First-principles data

PBE+D3(BJ) predicts that W2Mo2S3Se5 (space group Pm) (biaxial ε∥ = -1.2%, (001) plane) has an atomic volume of 19 Å3/atom.
PET-MAD-S 1.6 (machine-learned potential) gives ZrHfSiO6 (space group P2) (at p = 2 GPa) an atomic volume of 20 Å3/atom.
PET-OMat-S+D3(BJ) (machine-learned potential) predicts that sodium sulphide (space group P4_2/mnm) has an atomic volume of 27 Å3/atom. As measured, Na2S (Fm-3m) has a volume of 23.39 Å³/atom (diffraction).
SevenNet-0 (machine-learned potential) gives CsRbSc2Se4 (space group C2/m) (under uniaxial strain of -0.5% in the [001] direction) an energy relative to the unstrained structure of 0.111 meV/atom and a longitudinal stress in uniaxial tension (+) or compression (−) of -0.242 GPa.
DFT (PBEsol) predicts that LiAgF2 (space group I-42d) has an E_f of -1.9 eV per atom.
HSE06@PBE gives tetragonal SiS2 (space group I-42d) a theoretical energy band gap of 3.8 eV.
DFT (PBEsol) gives Cu2SeP (space group R-3m) a D_calc of 6.643 g/cm^3, a mean nearest-neighbor separation of 2.418 Å, a unit-cell parameter a of 3.538 Å, a unit-cell parameter c of 16.40 Å and a ⟨d⟩ from the Cu site to its 6 NNs of 2.461 Å.
PET-MAD-S 1.6 (machine-learned potential) gives InGaSb2 (space group Cm) an E_f of 0.0 eV per atom.
DFT (PBE) predicts that normal spinel magnesium gallate has a theoretical energy band gap of 3.4 eV.
DFT (PBEsol) gives Ti6GaAlC2 (space group P4/mmm) a D_calc of 4.811 g/cm^3, a mean nearest-neighbor separation of 2.234 Å, a unit-cell parameter a of 4.128 Å, a unit-cell parameter c of 8.261 Å and a ⟨d⟩ from the Ga site to its 12 NNs of 2.908 Å.
RPBE gives SnMgSeTe (space group P3m1) (lattice fixed to that of PbMgSeTe) a theoretical energy band gap of 0.6 eV.
DFT (PBEsol) gives La2AuAl3Si3 (space group Amm2) (at p = 1 GPa) a density of states within about 0.2 eV of the Fermi energy of 0.522 states/eV per atom.